Computed values

[SCAN] BaAlSi (P-6m2), (11-20) surface, 10.7 Å film: calculated band gap = 0.00 eV
[DFT-LDA] cotunnite (PbCl2) (Pnma), (010) surface, 9.0 Å film: calculated band gap = 3.34 eV; vs measured: PbCl2 (Pnma): band gap = 4.86 eV (probably a direct gap, at an unstated temperature, from optical spectra, on microcrystals embedded in NaCl)